Computed values

Within DFT (PBEsol), VMnZn (space group I4mm) is found to have a volume of 12.2 Å³ per atom.

Within r2SCAN meta-GGA, NaInS$_2$ (space group R$\bar{3}$m) is found to have a volume of 20.9 Å³ per atom. Experimentally, it has a volume of 20.76 Å³/atom (diffraction).